Within PET-OMAD-S+D3(BJ) (machine-learned potential), tetradymite-type Sb2SeTe2 (under biaxial strain of +1.6% in the (0001) plane, other dimensions fixed) is found to have an energy difference ΔE with respect to the unstrained lattice of 4.635 meV/atom and a ⟨σ_∥⟩ (tension positive) of 1.571 GPa. Within DFT (PBE), InGaNAs in R3m is found to have a crystallographic density D_x of 5.728 g/cm3, an average nearest-neighbor distance of 2.274 angstrom, a lattice constant a of 3.727 angstrom, a lattice constant c of 19.77 angstrom and an average distance from the N site to its 4 nearest neighbors of 2.199 angstrom. Within optB88-vdW, Sr6GaN5 in P6_3/mcm is found to have a reciprocal of the direction-averaged inverse hole effective mass of 2.070 m0. AlF3 in Pm-3m (+0.75% biaxial strain in the (111) plane) was studied in DFT (PBEsol) (remark: without LO-TO splitting), where its highest Γ-point phonon frequency equals 650 cm^-1. Within DFT (PBEsol), NbSi in Cmmm is found to have a minimum optical phonon frequency ω_min at the Γ point (imaginary modes negative) of -76.34 cm^-1. AlW3 in R-3m was studied in DFT (PBEsol), where its atomic volume equals 16 Å³/atom. Sn5C3 in P-43m was studied in DFT-LDA (remark: doubtful), where its DOS within ~0.2 eV of E_F equals 0.157 states/eV per atom. Within DFT (PBEsol), zinc-blende CdTe in F-43m (+0.5% uniaxial strain along [111]) is found to have an atomic volume of 34 Å³/atom. Measurements on unstrained CdTe (F-43m) find a volume of 34.01 Å³/atom (diffraction). Within r2SCAN meta-GGA, Sr2TiIrO6 in P4/mmm is found to have a theoretical bandgap energy of 0.0 eV. Cd2Zn2S3Se in P3m1 (+2.4% uniaxial strain parallel to [1-100]) was studied in Stillinger-Weber (force field), where its atomic volume equals 23 Å³/atom. YAl4BN6 in P3m1 was studied in DFT (PBE), where its atomic volume equals 11 Å³/atom. tetragonal hafnium(IV) oxide (+1.5% equibiaxial strain in (001)) was studied in SevenNet-0+D3(BJ) (machine-learned potential), where its energy difference ΔE with respect to the unstrained lattice equals 8.595 meV/atom and its ⟨σ_∥⟩ (tension positive) equals 8.280 GPa. gallium monophosphide in P6_3mc (using the GaAs cell parameters) was studied in DFT-LDA, where its bulk elastic modulus equals 50 GPa. As measured, unstrained GaP (cubic, F-43m) has a bulk modulus of 89 GPa. Within DFT-LDA, BAlSb2 in P3m1 is found to have an atomic volume of 23 Å³/atom. Within DFT (PBE), SrZrPd4Si4 in P4mm is found to have a crystallographic density D_x of 6.794 g/cm3, an average nearest-neighbor distance of 2.557 angstrom, a lattice constant a of 4.197 angstrom, a lattice constant c of 9.948 angstrom and a mean radius of the first coordination shell around the silicon site of 2.447 angstrom. BiTiO3 in R3m was studied in DFT (PBE), where its atomic volume equals 13 Å³/atom. W2Mo2Te5SSe2 in Cm was studied in r2SCAN+rVV10, where its atomic volume equals 23 Å³/atom. magnesium germanium nitride in P3m1 (+3% uniaxial strain parallel to [0001]) was studied in MACE-MPA-0 (machine-learned potential), where its energy difference ΔE with respect to the unstrained lattice equals 8.179 meV/atom and its longitudinal stress in uniaxial tension (+) or compression (−) equals 7.000 GPa. B-ditantalum pentoxide in C2/c (+0.75% equibiaxial strain in (010)) was studied in r2SCAN meta-GGA, where its atomic volume equals 12 Å³/atom. In the lab, unstrained Ta2O5 (Pmmm) shows a volume of 12.73 Å³/atom (diffraction). Within DFT (PBEsol), aluminium diboride in P6/mmm (remark: without LO-TO splitting) is found to have a highest Γ-point phonon frequency of 987 cm^-1. Experiment gives it a highest zone-centre phonon of 980 cm⁻¹ (hexagonal AlB2-type, Raman scattering). Within WC, CuGaW2O8 in P2 is found to have a theoretical bandgap energy of 0.6 eV. gadolinium monosulfide in Fm-3m was studied in DFT (PBEsol), where its DOS within ~0.4 eV of E_F equals 0.851 states/eV per atom and its largest atomic spin magnetic moment equals 6.722 Bohr magnetons. PbZnSSe in P3m1 (external pressure of 2 GPa) was studied in HSE06@PBE, where its theoretical minimum direct band gap equals 1.568 eV. A sheet of Bi3SbSe6 was studied in PBE0@PBE, where its theoretical minimum direct band gap equals 2.148 eV.